Simulation summary

DFT (r2SCAN) predicts that Al<sub>4</sub>Ga<sub>3</sub>InN<sub>8</sub> (P3m1) (+2.25% axial strain in the [0001] direction) has a volume of 11.6 Å^3/atom. DFT (r2SCAN) predicts that Bi<sub>2</sub>SnZn (Pmmn) has a maximum distance from Zn to its first-shell neighbors of 3.413 Å. rev-vdW-DF2 gives Ge<sub>5</sub>Mg<sub>2</sub>O<sub>8</sub>Zn (P4mm) (P = 0.5 GPa) a volume of 14.0 Å^3/atom. PBEsol+SOC predicts that AlCoCuRu (P4mm) ([001]–[110] shear strain: +6.75%) has a density of states N(E) averaged over approximately E<sub>F</sub> ± 0.2 eV of 1.187 states/eV per atom, a highest spin moment of any atom of 1.015 μ_B and a largest single-atom μ<sub>orb</sub> (magnitude) of 0.066 μ_B. Measurements on CoPt (P4/mmm) find an ordered moment of 1.7 μB (for Co, on a powder). DFT (PBEsol) predicts that L10 CoPt has a density of states N(E) averaged over approximately E<sub>F</sub> ± 0.2 eV of 1.098 states/eV per atom, a Fermi-surface average of v<sub>F</sub> of 3.848 10⁵ m/s, a spin polarization near E<sub>F</sub> of -62.08 % and a highest spin moment of any atom of 1.800 μ_B. DFT (LDA) predicts that PbS<sub>4</sub>SnZn<sub>2</sub> (R3m) has a formation energy per atom of -0.58 eV atom⁻¹. N12-SX predicts that La<sub>3</sub>Se<sub>7</sub>Ta (Cmcm) has a calculated lowest direct bandgap of 1.467 eV. PET-OMAD-S (machine-learned potential) gives AgCa<sub>2</sub>LaSe<sub>4</sub> (Cmmm) a volume of 25.4 Å^3/atom. DFT (PBEsol) predicts that Hf<sub>5</sub>Ru<sub>3</sub> (P4/mmm) has a lowest zone-center optical phonon frequency (negative if imaginary) of 52.09 cm⁻¹. GFN1-xTB (tight binding) gives HfO<sub>8</sub>Ti<sub>3</sub> (Immm) (+1.6% strain along the [100] axis, no transverse cell relaxation) an orientationally averaged effective hole mass (harmonic average) of 0.789 m_0, a strain energy of 2.242 meV atom⁻¹ and a uniaxial normal stress (compression negative) of 4.531 GPa. DFT (PBEsol) predicts that Cs2MnF6 (P-3m1) (remark: doubtful) has an orientationally averaged effective hole mass (harmonic average) of 8.907 m_0. HSEsol+SOC gives Cs<sub>2</sub>SiZn (Cmcm) (-3% biaxial strain parallel to (001)) a m<sub>e</sub>* of 0.48 m_0.